First-principles data

| Crystal | Space group | Case | measured | Theory | Remark | Result |
|---|---|---|---|---|---|---|
| SnCdS2 | P4mm, tetragonal | at a pressure of 2 GPa | - | rVV10 | doubtful | density of states within about 0.4 eV of the Fermi level 0.162 states/eV per atom |
| Hf2VTiO8 | C222, orthorhombic | - | - | r2SCAN | doubtful | density of states within about 0.4 eV of the Fermi level 0.260 states/eV per atom; spin polarisation near the Fermi level 99.53 % |
| Nb5MoN6 | Amm2, orthorhombic | - | - | rev-vdW-DF2 | - | density of states within about 0.4 eV of the Fermi level 0.222 states/eV per atom |
| Sn3V2S2Se8 | P3m1 | - | - | LDA | - | density of states within about 0.4 eV of the Fermi level 0.454 states/eV per atom; spin polarisation near the Fermi level 60.37 %; largest spin moment on one atom 1.221 μB |
| TaAl5 | P6322 | - | - | PBEsol | doubtful | density of states within about 0.4 eV of the Fermi level 0.460 states/eV per atom |
| ordered NbAs0.25P0.75 | C2, monoclinic | - | - | PBE | - | density of states within about 0.4 eV of the Fermi level 0.283 states/eV per atom |
| TaWN2 | P3m1 | - | - | PBE | - | density of states within about 0.4 eV of the Fermi level 0.380 states/eV per atom |
| Mo6C5 | C2/m, monoclinic | under uniaxial strain of +3% in the [100] direction, other dimensions fixed | - | vdW-DF-cx | - | density of states within about 0.4 eV of the Fermi level 0.600 states/eV per atom |
| Hf3W3C5 | Cm, monoclinic | +1.5% biaxial strain parallel to (001) | - | PBE | - | density of states within about 0.4 eV of the Fermi level 0.369 states/eV per atom |
| CuCr4FeS8 | F-43m | - | ordered moment = 3.06 μB (powder, for Fe, neutron diffraction) | BLYP | - | density of states within about 0.4 eV of the Fermi level 0.298 states/eV per atom; spin polarisation near the Fermi level 76.70 %; largest spin moment on one atom 3.288 μB |
| MnPdGe | P-62m, hexagonal | without spin polarization | - | WC | - | density of states within about 0.4 eV of the Fermi level 1.644 states/eV per atom |
| Ga3ScB2N6 | P3m1, trigonal | - | - | vdW-DF-C09 | - | density of states within about 0.4 eV of the Fermi level 0.243 states/eV per atom |
| HfTiNbN3 | P3m1, trigonal | - | - | r2SCAN | - | density of states within about 0.4 eV of the Fermi level 0.400 states/eV per atom |
| In3Cu5O4 | Cm, monoclinic | - | - | PBE+D3(BJ) | doubtful | density of states within about 0.4 eV of the Fermi level 0.198 states/eV per atom |
| ordered Si1.5Ge0.5C | P3m1, trigonal | - | - | MS2 | - | density of states within about 0.4 eV of the Fermi level 0.229 states/eV per atom |
| V2STe2 | P-6m2 | no spin | - | TPSS | - | density of states within about 0.4 eV of the Fermi level 1.029 states/eV per atom |
| copper aluminate spinel | - | - | - | WC | doubtful: a missing or small moment may come from starting with too little spin, or none | density of states within about 0.4 eV of the Fermi level 0.730 states/eV per atom; largest spin moment on one atom 0.000 μB |
| La2Zn17 | R-3m, rhombohedral | - | - | optB88-vdW | - | density of states within about 0.4 eV of the Fermi level 0.278 states/eV per atom |
| Ti4V3N7 | C2/m, monoclinic | under uniaxial strain of +2% in the [100] direction, other dimensions fixed | - | r2SCAN | - | density of states within about 0.4 eV of the Fermi level 0.474 states/eV per atom; energy relative to the unstrained cell 5.701 meV/atom; uniaxial stress, positive in tension 9.979 GPa |
| AlSb | Cmcm | - | - | r²SCAN+D3(BJ) | - | density of states within about 0.4 eV of the Fermi level 0.297 states/eV per atom |
| Co4Hf4Si7 | I4/mmm, tetragonal | -1% biaxial strain parallel to (001) | - | PBE | - | density of states within about 0.4 eV of the Fermi level 0.466 states/eV per atom; energy relative to the unstrained cell 4.007 meV/atom; mean in-plane stress, positive in tension -4.528 GPa |
| In2NSb | P3m1, trigonal | - | - | RPBE | doubtful | density of states within about 0.4 eV of the Fermi level 0.289 states/eV per atom |
| PtAl | P4/mmm | - | - | PW91 | - | density of states within about 0.4 eV of the Fermi level 0.342 states/eV per atom |
| Hf3Zr3AlGe | R-3, rhombohedral | constrained to the Hf3Zr3AlSn lattice | - | PBEsol | - | density of states within about 0.4 eV of the Fermi level 1.142 states/eV per atom |